First-principles data

## FeYAsS (P4/nmm), spins alternating (100) planes
PW91 results
near-Fermi-level density of states (DOS, window half-width ≈ 0.4 eV): 0.689 states/eV per atom
maximum local spin moment: 1.652 Bohr magnetons

## ZrC2O6 (C222)
MACE-MPA-0 (machine-learned potential) results
E_f: -1.71 eV/atom

## A15 V3Sn, +1.5% biaxial strain in the (001) plane
PBE+D2 results
near-Fermi-level density of states (DOS, window half-width ≈ 0.2 eV): 1.421 states/eV per atom

## V2CN (P4/mmm), -2.4% biaxial strain in the (110) plane, other dimensions held
DFT-PBEsol results
near-Fermi-level density of states (DOS, window half-width ≈ 0.2 eV): 0.614 states/eV per atom
avg. Fermi velocity v_F: 4.812 10⁵ m/s

## ordered Ba0.5Sr0.5ZrO3 (Amm2), +1.2% uniaxial strain along [001]
DFT (r2SCAN) results
elastic strain energy: 1.364 meV atom⁻¹
uniaxial tensile stress (negative in compression): 2.482 GPa

## ordered Mg0.5Cd0.5F2 (Cmmm), -3% biaxial strain in the (010) plane
PET-OMAD-S (machine-learned potential) results
volume: 12.5 Å³/atom

## Mg4NiZnGe2 (P-3m1)
DFT-PBE results
maximum local spin moment: 0.000 Bohr magnetons

## ordered AlP0.5As0.25Sb0.25 (Pmm2), +1% uniaxial strain along [010]
DFT (LDA) results
volume: 22.6 Å³/atom

## ordered CoGe0.5Si0.5 (Pmn21)
WC results
remark: doubtful: it includes the strain energy of another functional's geometry
E_f: -0.42 eV/atom

## trirutile-type MgBi2O6
DFT (r2SCAN) results
length of lattice vector a: 4.846 Å
length of lattice vector c: 9.778 Å
ρ: 7.784 g/cm3
average nearest-neighbour interatomic distance: 2.085 Å
measured: a = 4.826, c = 9.719 Å (trirutile, X-ray diffraction)

## ordered Mg0.125Cd0.375Zn0.5O (P3m1), +0.75% biaxial strain in the (0001) plane
DFT-PBE results
length of lattice vector a: 3.423 Å
length of lattice vector c: 22.29 Å
ρ: 5.516 g/cm3
average nearest-neighbour interatomic distance: 2.033 Å
minimum first-shell distance around Zn: 1.978 Å
maximum distance from Zn to its first-shell neighbors: 2.064 Å

## HfTi4N5 (R-3m), +0.75% uniaxial strain along [11-20]
r2SCAN+D3(BJ) results
near-Fermi-level density of states (DOS, window half-width ≈ 0.2 eV): 0.406 states/eV per atom

## NaCoF3 (Cmcm)
DFT-PBE results
volume: 11.8 Å³/atom
measured: NaCoF3 (Pnma): volume 11.83 Å³/atom (293 K, diffraction)

## K2AgBiI6 (Fm-3m), at 2 GPa
DFT-PBE results
volume: 41.1 Å³/atom

## MnFeF4 (Cmmm)
DFT-PBEsol results
E_f: -2.06 eV/atom

## FeNi (Pm-3m)
DFT-PBE results
near-Fermi-level density of states (DOS, window half-width ≈ 0.2 eV): 1.572 states/eV per atom
electron spin polarization in an energy window around E_F: -81.53 %
maximum local spin moment: 2.791 Bohr magnetons
relative energy E_rel vs. the CuPt-type polymorph: 76.69 meV atom⁻¹
measured: Fe0.5Ni0.5 (alloy, Fm-3m): ordered moment 2.6 μB (for Fe, neutron diffraction and magnetometry)

## ordered MoS1.5Se0.5 (P3m1), -1.5% uniaxial strain along [1-100]
GFN1-xTB (tight binding) results
remark: doubtful: it relaxed to a cell whose proportions differ from the given one's by over 8%
calculated minimum direct energy gap: 0.993 eV

## hcp lutetium
DFT-PBEsol results
near-Fermi-level density of states (DOS, window half-width ≈ 0.2 eV): 1.734 states/eV per atom
avg. Fermi velocity v_F: 2.902 10⁵ m/s

## Cu3In5Sn3Sb (Amm2)
DFT-PBEsol results
near-Fermi-level density of states (DOS, window half-width ≈ 0.4 eV): 0.407 states/eV per atom

## hafnium germanate (Pmmm)
PBE0@PBE results
calculated minimum direct energy gap: 3.413 eV

## AlTaO4 (Pbcn), +0.5% biaxial strain in the (001) plane
PET-MAD-S 1.6 (machine-learned potential) results
volume: 10.1 Å³/atom
measured: unstrained AlTaO4 (Pbcn): volume 10.06 Å³/atom (diffraction)

## cadmium gallate spinel, -1% biaxial strain in the (001) plane
DFT-PBEsol results
calculated minimum direct energy gap: 1.826 eV
measured: unstrained CdGa2O4 (Fd-3m): band gap 3.5 eV (powder, diffuse reflectance)

## SrSnBr2I2 (R3m)
HSEsol results
calculated minimum direct energy gap: 2.917 eV

## ordered Hf0.75Zr0.25Se2 (Amm2), -1.5% biaxial strain in the (001) plane
DFT-PBEsol results
elastic strain energy: 6.835 meV atom⁻¹
average in-plane normal stress (+ tensile, − compressive): -3.195 GPa